First-principles data

Formula & Symmetry & Case & Theory & Remark & Volume per atom [Å3/atom] & measured \\
\hline
S$_{2}$Te$_{2}$WZr & P$\bar{6}$m2, No. 187 & - & r²SCAN+rVV10 & - & 22.6 & - \\
MoSi$_{4}$Ti & Amm2, No. 38 & - & DFT-PBEsol & - & 13.9 & - \\
CaO$_{2}$Zn & P3m1, No. 156 & (11$\bar{2}$0) in-plane biaxial strain of -4.5% & DFT (LDA) & - & 13.6 & - \\
anti-K2NiF4-type Bi$_{2}$Ca$_{4}$O & - & - & r²SCAN+D3(BJ) & - & 26.0 & - \\
Hf3Ta3Al2C4 & P3m1 & - & DFT-PBEsol & - & 14.0 & - \\
Nb$_{2}$O$_{8}$TiW & Pm, No. 6 & (001) in-plane biaxial strain of +0.8% & DFT-PBE & - & 11.6 & - \\
TiC & P63mc & - & GFN1-xTB (tight binding) & - & 10.6 & TiC (Fm-3m): volume = 10.13 Å³/atom (diffraction) \\
Al$_{2}$GaInO$_{6}$ & R3, No. 146 & (0001) in-plane biaxial strain of +2% & PET-OMAD-S+D3(BJ) (machine-learned potential) & - & 9.8 & - \\
TiNbCoAl3 & Amm2 & - & DFT-PBEsol & - & 14.6 & - \\
FePd2Ni3 & P4mm & - & EAM (force field) & - & 12.5 & - \\
Co$_{2}$FeNi$_{3}$ & P4mm, No. 99 & - & EAM (force field) & - & 11.1 & - \\
Co$_{6}$TaW & P$\bar{6}$m2, No. 187 & (11$\bar{2}$0) in-plane biaxial strain of -1.2% & DFT-PBEsol & - & 11.1 & - \\
AlAs$_{6}$B$_{5}$ & Amm2, No. 38 & - & PBE+D3(BJ) & - & 18.5 & - \\
GeMgO$_{2}$ & P4mm, No. 99 & at p = 6 GPa & rev-vdW-DF2 & - & 12.7 & - \\
Ge$_{3}$N$_{8}$SiSnZr & Pm, No. 6 & - & DFT-PBE & - & 13.8 & - \\
diamond cubic Si & Fd$\bar{3}$m, No. 227 & - & DFT (LDA) & - & 19.8 & volume = 20.02 Å³/atom (300 K, diffraction) \\
Hf$_{3}$O$_{2}$Zr$_{3}$ & C2, No. 5 & - & SevenNet-l3i5 (machine-learned potential) & - & 17.9 & - \\
Mg$_{4}$S$_{3}$Te & P3m1, No. 156 & - & DFT (r2SCAN) & - & 25.1 & - \\
tetragonal perovskite O$_{3}$SrZr & - & under uniaxial strain of -0.8% in the [001] direction & MACE-MPA-0 (machine-learned potential) & - & 14.4 & unstrained O3SrZr (Pnma): volume = 13.79 Å³/atom (diffraction) \\
S$_{5}$Se$_{3}$W$_{4}$ & Cm, No. 8 & - & GFN1-xTB (tight binding) & - & 17.6 & - \\
NiRu3Al3 & Cm & - & DFT-PBE & - & 13.4 & - \\
Ba2SrZr3O9 & Amm2 & - & rigid-ion Morse (force field) & doubtful & 14.6 & - \\
O$_{6}$Se$_{2}$Sn & Pa$\bar{3}$, No. 205 & under uniaxial strain of -1.5% in the [001] direction & PET-MAD-S 1.6 (machine-learned potential) & - & 15.3 & - \\
Au$_{4}$FN & P$\bar{4}$3m, No. 215 & at p = 10 GPa & PBE+D3 & - & 17.3 & - \\